Simulation summary

[GGA-PBE] ordered Mo0.5W0.5O3 (P4mm), -3.6% [110] uniaxial strain (remark: doubtful): c = 4.251 angstrom, mean ε_trans = 1.935 %
[rev-vdW-DF2] SeBr (Aea2), at 8 GPa (remark: doubtful): c = 4.522 angstrom; vs experiment: SeBr (Aea2): a = 14.069, b = 6.744, c = 5.309 Å (diffraction, on the paper's own axes)